First-principles data

cubic Ti4Ni2O (titanium nickel oxide) (space group Fd-3m) by MS2 -> ΔEf -1.10 eV/atom
L12 AlZr3 by HSE -> incompressibility 104 GPa
chalcopyrite ZnSiAs2 by r2SCAN+D4 -> total (electronic + ionic) dielectric constant 12.5
MgGa2S4 (space group C2/c) by r²SCAN -> electronic contribution to the dielectric constant 5.15
huntite-type GdFe3B4O12 by r2SCAN+U -> ΔEf -2.49 eV/atom
IrSe2 (space group Pnma) by HSEsol -> mean atomic volume 19.0 Å³ per atom; vs measured: volume = 19.35 Å³/atom (diffraction)
CeWO4Cl (space group Pc) by GGA-PBE -> spin moment at the Ce site 0.88 μB
TiN (titanium nitride) by LAK -> a-axis length 4.263 Å; vs measured: a = 4.24 Å (rock salt, 300 K)
hexagonal Ta4AlC3 (tantalum aluminum carbide) (space group P63/mmc) by revPBE+D3 -> incompressibility 258 GPa; vs measured: bulk modulus = 261 GPa (powder, anvil cell compression)
cementite-type Pd3Si by r2SCANh -> mean atomic volume 14.4 Å³ per atom
olivine Cd2GeO4 by PBE+D3 -> a-axis length 11.250 Å, b-axis lattice constant 6.631 Å, c 5.252 Å; vs measured: a = 11.12, b = 6.57, c = 5.19 Å (diffraction, on the paper's own axes)
Zn3As2 (space group P42/nmc) by rVV10 -> a-axis length 8.508 Å, c 12.011 Å; vs measured: a = 8.32, c = 11.76 Å (Zn3P2 type)
tiemannite (HgSe) by GGA-PBE -> a-axis length 6.260 Å; vs measured: a = 6.08 Å (zincblende)
Ba4Ge3S9Cl2 (space group P63) by HSE -> mean atomic volume 28.8 Å³ per atom; vs measured: volume = 27.96 Å³/atom (293 K, diffraction)
rock-salt LiCl (space group Fm-3m) by r²SCAN -> cohesive energy per atom 3.50 eV/atom; vs measured: cohesive energy = 682 kJ/mol, or 3.53 eV per atom (heats of formation)
alpha-MnAs (space group P63/mmc) by r²SCAN -> a-axis length 3.748 Å, c 5.707 Å; vs measured: a = 3.72, c = 5.7 Å (B8, approximate composition)